Computed values

Compound	Space group	experiment	Functional	Result
CuNiCo2	No. 25	-	SevenNet-0 (machine-learned potential)	heat of formation 0.1 eV per atom
pyrite-type NiS2	Pa-3	volume = 15.32 Å³/atom (295 K, diffraction)	PET-OMat-S (machine-learned potential)	atomic volume 15 Å³/atom